Simulation summary

| formula | space group | system | method | remark | atomic volume [Å3/atom] | lab value |
|---|---|---|---|---|---|---|
| galena (PbS) | Fm-3m, no. 225 | - | SCAN | - | 26.4 | volume = 25.86 Å³/atom (120 K, diffraction) |
| TiW | Cmmm, no. 65 | -3% [010] uniaxial strain | DFT-PBEsol | - | 15.5 | - |
| MnFe2Ta2O8 | C2/c, no. 15 | - | PBE+U | - | 12.1 | - |
| GeSi2O6 | C2, no. 5 | - | rigid-ion Morse (force field) | - | 13.7 | - |
| PbGe2C | P3m1, no. 156 | - | r2SCAN+rVV10 | - | 20.0 | - |
| IrCu2Al3 | Fmm2 | - | DFT-PBEsol | - | 13.6 | - |
| Ni2PAsSe6 | Cm | -1.2% biaxial strain in the (001) plane | DFT (LDA) | - | 19.5 | - |
| YScNb2O8 | P1, no. 1 | -1% [010] uniaxial strain | DFT-PBE | - | 11.7 | - |
| Fe3Ge | Pm-3m | - | WC | - | 11.7 | Fe3Ge (P63/mmc): volume = 12.21 Å³/atom (diffraction) |
| Hf5Zr2N7 | C2/m, no. 12 | at 6 gigapascals | DFT-PBE | - | 11.5 | - |
| InAlGa2O6 | Cm, no. 8 | - | MACE-MPA-0 (machine-learned potential) | - | 11.7 | - |
| Y3Pd4 | R-3, no. 148 | at 4 gigapascals | DFT-PBE | - | 20.1 | - |
| Sr2ZrTiO6 | P4/mmm, no. 123 | at 2 gigapascals | DFT (LDA) | - | 12.5 | - |
| high cristobalite (SiO2) | - | - | DFT-PBEsol | - | 17.1 | volume = 15.04 Å³/atom (diffraction) |
| NiHg | Pm-3m, no. 221 | - | DFT (LDA) | - | 14.3 | NiHg (P4/mmm): volume = 13.98 Å³/atom (diffraction) |
| ordered Sn0.25Ge0.625Si0.125 | P3m1, no. 156 | - | DFT (r2SCAN) | - | 25.4 | - |
| hexagonal TaB2 | - | - | DFT (r2SCAN) | - | 9.1 | volume = 8.98 Å³/atom (diffraction) |
| LiMgNiF6 | P-31c, no. 163 | - | PBE+U | - | 10.6 | - |
| Mn3O4 | Fdd2 | -2.4% uniaxial strain along [001] | PET-OMat-S (machine-learned potential) | doubtful | 11.9 | unstrained Mn3O4 (I41/amd): volume = 11.16 Å³/atom (diffraction) |
| CuAlSSe | R3m, no. 160 | under biaxial strain of -2.25% in the (11-20) plane | DFT (LDA) | - | 18.7 | - |
| D022 NbAl3 | I4/mmm | at 6 GPa | DFT-PBEsol | - | 15.0 | - |
| Cd4SSe2Te | P3m1, no. 156 | under biaxial strain of +1% in the (0001) plane | Stillinger-Weber (force field) | - | 28.8 | - |
| ScGa3O6 | Cm, no. 8 | - | GFN1-xTB (tight binding) | - | 10.3 | - |
| Bi4O3S3 | C2, no. 5 | - | MACE-MPA-0+D3(BJ) (machine-learned potential) | - | 20.1 | - |